compound	space group	case	functional	remark	static permittivity	experiment
Na$_{3}$AlGa$_{2}$O$_{6}$	C2/m, monoclinic	-	r2SCAN meta-GGA	-	9.4	-
LiCdAlS$_{3}$	Cm, monoclinic	-	DFT (PBEsol)	-	7.9	-
SrB$_{2}$PtO$_{6}$	R$\bar{3}$, rhombohedral	at 2 GPa	r2SCAN meta-GGA	-	8.2	-
Ag$_{2}$ScBO$_{4}$	I$\bar{4}$, tetragonal	+2.4% shear strain between [100] and [001]	DFT (PBEsol)	-	11.1	-
Li2Ga2STe3	C2	-	DFT (PBEsol)	-	10.0	-
NaBr	P4$_{2}$/mnm, tetragonal	-	r2SCAN meta-GGA	-	3.7	NaBr (Fm-3m): static permittivity 6.4
MgYScHfO$_{6}$	R3, rhombohedral	-2.4% biaxial strain in the (0001) plane	r2SCAN meta-GGA	-	14.8	-
Ca$_{3}$CdO$_{4}$	Pmmm, orthorhombic	-	r²SCAN+D3(BJ)-ATM	-	14.4	-
CsAuO2	Cmcm	-	r²SCAN+D3(BJ)-ATM	-	6.2	-
TiSi$_{3}$C$_{4}$	Pmm2, orthorhombic	-0.5% biaxial strain in the (001) plane	r²SCAN+D3(BJ)-ATM	-	13.7	-
NaLaTe$_{2}$	R$\bar{3}$m, rhombohedral	-	DFT (PBEsol)	-	15.3	-
Cs2AgRhCl6	P-3m1	-	DFT (PBEsol)	-	6.9	-
Y$_{2}$ZnGeN$_{4}$	I$\bar{4}$, tetragonal	-	r²SCAN+D3(BJ)-ATM	-	12.1	-
FrScS$_{2}$	P6$_{3}$/mmc, hexagonal	on the lattice of FrScSe2	DFT (PBEsol)	-	23.1	-
half-Heusler LiCaP	-	-	DFT (PBEsol)	-	10.3	-
ScZn$_{2}$SbS$_{6}$	R3, rhombohedral	-	DFT (PBEsol)	doubtful	32.3	-
Na2Ga2O2SSe	Pm	-2% biaxial strain in the (001) plane	r2SCAN meta-GGA	-	6.8	-
CdBe6S7	R3m	-	DFT (PBEsol)	-	7.9	-
CN	Pnnm	-	DFT-LDA	-	6.6	-
Rb$_{2}$PbZnF$_{6}$	Fm$\bar{3}$m, cubic	-	r2SCAN meta-GGA	-	14.5	-
tetragonal YNbO$_{4}$	I4$_{1}$/a, tetragonal	-1.5% uniaxial strain along [001]	r²SCAN+D3(BJ)	-	19.7	-
BiGaO3	Cm	-	r²SCAN+D3(BJ)-ATM	-	39.5	-
ordered Sc$_{0.25}$In$_{0.25}$Al$_{0.5}$N	P$\bar{4}$m2, tetragonal	-	DFT (PBEsol)	-	10.9	-
LiNbO3-type MgTiO$_{3}$	R3c, rhombohedral	+2% uniaxial strain along [11-20], other dimensions held	r2SCAN meta-GGA	-	22.8	unstrained MgTiO3 (R-3): static permittivity 16 (ceramic, at 1 MHz)